Rb₃Mg₂ZnAs₃ [Cmcm] by HSE06+D3 => calculated band-gap energy 1.37 eV
Hf₂SnO₆ [Pbcn] by HSE06 => calculated band-gap energy 5.70 eV
Li₃CuGa₄Si₈O₂₄ [P1] by HSE06 => calculated band-gap energy 3.42 eV
ordered Mg₀.₉₃₇₅Zn₀.₀₆₂₅S [Cmm2] by DD-r2SCANH with spin-orbit coupling => calculated band-gap energy 5.50 eV
LiInO₂ [I4₁/amd] by HSE06 => calculated band-gap energy 3.40 eV [measured: band gap = 4.0 eV (tetragonal, powder, UV-vis diffuse reflectance)]
FePd₃Tl [Cmmm] by r2SCAN => calculated band-gap energy 0.00 eV
MgSnSe₂ [Pnma] by HSE06 => calculated band-gap energy 2.42 eV
CaY₂O₄ [Fd3̄m] by HSE06 => calculated band-gap energy 5.81 eV
BaAgP [P6₃/mmc] by HSE06 => calculated band-gap energy 0.74 eV
CuCd₂₆Se₂₆At [F4̄3m] by HSEsol => calculated band-gap energy 1.08 eV
GdAg8Hg15BeB7Se32 [P2] by HSE06 => calculated band-gap energy 0.86 eV
Ba₂Mg₁₄Pt₈Cu₂₁ [R3̄m] by r2SCAN => calculated band-gap energy 0.00 eV
Rb₂CaO₂ [I4̄2d] by r2SCAN => calculated band-gap energy 2.87 eV
K₂BiF₇ [P2₁/c] by HSE06 => calculated band-gap energy 4.82 eV
Tl₂TiO₅ [Pnma] by HSE06 => calculated band-gap energy 1.83 eV
Ge2Se3S [I212121] by HSE06 => calculated band-gap energy 1.71 eV